1. As$_4$CdGa$_4$Se (#8), neutral Cd antisite on the Ga site ($\mathrm{Cd_{Ga}}$) (site 1 of 4), simulation box of 30 atoms: GGA-PBE mean outward relaxation of the nearest neighbours around the defect 0.128 Å, largest displacement of a host atom 0.137 Å
2. Al$_3$As$_2$In$_2$P$_3$ (#160), (11$\bar{2}$0) surface plane, t$_{film}$ = 6.1 Å: GGA-PBEsol calculated bandgap 0.49 eV
3. Na$_2$NbO$_6$Ta (#146), Zr atom occupying a Ta lattice site ($\mathrm{Zr_{Ta}}$), 1-in-4 replacement: GGA-PBEsol cell length a 5.367 Å, length of lattice vector c 15.62 Å, average distance from the dopant site to its 6 nearest neighbors 2.090 Å, relative change in volume per atom 1.077 %
4. B$_6$Co$_{21}$Mn$_2$ (#225), Pd atom occupying a Co lattice site ($\mathrm{Pd_{Co}}$) (12-fold site), 1-in-21 replacement: GGA-PBE DOS within ~0.4 eV of E$_F$ 1.099 states/eV per atom, near-E$_F$ spin polarization -18.83 %, net μ$_{spin}$ per cell 24.05 Bohr magnetons, maximum local spin moment 2.488 Bohr magnetons
5. IrTe2 (Pa-3): GGA-PBE average volume per atom 23.3 Å³ per atom [experiment: IrTe2 (C2): volume = 23.77 Å³/atom (100 K, diffraction)]
6. Cr (Im-3m), (111) surface, 7.3 Å film: AM05 DOS within ~0.2 eV of E$_F$ 0.939 states/eV per atom
7. Ga$_5$InN$_6$ (#146), Zn atom occupying a Ga lattice site ($\mathrm{Zn_{Ga}}$) (site 2 of 3), 20% Zn doping: GGA-PBEsol calculated maximum bandgap in the neighbourhood of the Fermi energy 1.167 eV, calculated energy of the lowest unoccupied state relative to the highest occupied state 0.000 eV
8. Hf3SnSi2Ge2O16 (Pmm2): mBJ harmonic mean of the directional hole effective masses 1.957 m_e
9. OSZr (#198), Cl atom occupying a S lattice site ($\mathrm{Cl_{S}}$), 1-in-8 replacement: GGA-PBEsol substitutional energy 0.63 eV
10. B$_3$NP$_2$ (#36): GFN1-xTB (tight binding) harmonic mean of the directional hole effective masses 0.551 m_e, polycrystalline shear modulus in the Voigt-Reuss-Hill approximation 182.0 GPa, Young's modulus E in the Hill approximation 425.3 GPa, largest normal-mode wavenumber at the simulation cell's Brillouin-zone center 901.4 1/cm, ΔE$_{mix}$ vs. P63mc BN and P63mc BP 215.2 meV atom⁻¹, isotropic Poisson ratio (VRH) 0.169
11. Cd$_3$SSe$_2$TeZn (#6): PBEsol+D3(BJ) (remark: doubtful: it includes the strain energy of another functional's geometry) ΔE$_{mix}$ vs. Pmm2 Cd$_4$Se$_2$STe and Pmm2 Zn$_4$Se$_2$STe 5.109 meV atom⁻¹
12. CoHf$_3$Hg$_2$Y$_3$ (#38), neutral Y antisite on the Hf site ($\mathrm{Y_{Hf}}$) (next to 2 Co), simulation box of 27 atoms: r²SCAN DOS within ~0.4 eV of E$_F$ 1.019 states/eV per atom
13. CuSn4 (Ccce), (110) surface, 11.3 Å film: GGA-PBEsol work function 4.10 eV
14. HfSSe, I atom occupying a S lattice site ($\mathrm{I_{S}}$) in a sheet, 25% I doping: r²SCAN (remark: doubtful) work function 4.37 eV
15. monoclinic Ga$_2$O$_3$, (100) surface plane, t$_{film}$ = 17.9 Å: PET-MAD-S 1.6 (machine-learned potential) surface energy 0.66 J m-2
16. Co$_7$Ge$_6$Hf$_4$ (#229), neutral Hf vacancy ($\mathrm{V_{Hf}}$), simulation box of 34 atoms: AM05 DOS within ~0.4 eV of E$_F$ 0.494 states/eV per atom
17. HfS$_2$Se$_2$Zr (#8), two-dimensional structure, 1 layer thick: LDA (remark: doubtful) E$_{vac}$ − E$_{VBM}$ 6.12 eV
18. Al2AsPO8 (I-4): PBE+D3(BJ) calculated bandgap 4.79 eV
19. Sb$_2$SnTe$_4$ (#166), two-dimensional structure, 2 monolayers: HSE calculated bandgap 0.54 eV
20. CGaTi$_2$ MAX phase (#194), Pb atom occupying a Ga lattice site ($\mathrm{Pb_{Ga}}$), 25% Pb doping: GGA-PBE DOS within ~0.4 eV of E$_F$ 0.400 states/eV per atom
21. rutile HfO$_2$ (#136): r²SCAN cell length a 4.816 Å, length of lattice vector c 3.206 Å, density 9.399 g/cc, mean NN distance 2.078 Å, shortest nearest-neighbor distance 2.078 Å [experiment: HfO2 (tetragonal, P42/nmc): density = 10.1 g/cm³]
22. HfNbSe4 (P2/m), sheet, 1 layer: GGA-PBEsol DOS within ~0.2 eV of E$_F$ 0.415 states/eV per atom
23. CIn$_2$S (#160), (11$\bar{2}$0) surface plane, t$_{film}$ = 3.8 Å: GGA-PBE surface energy 0.60 J m-2
24. AlGa$_3$N$_4$ (#6): GFN1-xTB (tight binding) average volume per atom 12.8 Å³ per atom
25. MgO$_2$Zn (#8), (010) surface plane, t$_{film}$ = 8.1 Å: GGA-PBE (remark: doubtful: it includes the strain energy of another functional's geometry) surface energy 1.24 J m-2
26. Ge$_2$PtZr (#31): GGA-PBEsol DOS within ~0.4 eV of E$_F$ 0.373 states/eV per atom
27. tetragonal BiBrO: HSEsol calculated maximum bandgap in the neighbourhood of the Fermi energy 2.930 eV, calculated energy of the lowest unoccupied state relative to the highest occupied state 2.930 eV [experiment: band gap = 2.92 eV (experimental value quoted from Springer Materials)]
28. GeSi$_3$ (#156), P atom occupying a Ge lattice site ($\mathrm{P_{Ge}}$), 1-in-9 doping, with -1.5% equibiaxial strain parallel to (0001): GGA-PBE cell length a 3.844 Å, length of lattice vector c 6.435 Å, average distance from the dopant site to its 4 nearest neighbors 2.337 Å, relative change in volume per atom -0.669 %
29. aluminum chloride (C2/m, #12), nanosheet, 3 layers: PBE+D3 calculated bandgap 5.24 eV
30. K2PtCl4 (P4/mmm): LDA calculated maximum bandgap in the neighbourhood of the Fermi energy 1.626 eV, calculated energy of the lowest unoccupied state relative to the highest occupied state 1.626 eV
31. As$_3$Nb$_2$P (#8), (010) surface plane, t$_{film}$ = 10.0 Å: GGA-PBEsol surface energy 1.83 J m-2
32. FeP$_2$Sc$_3$Y$_3$ (#38): PET-OMat-S (machine-learned potential) E$_f$ -0.72 eV/atom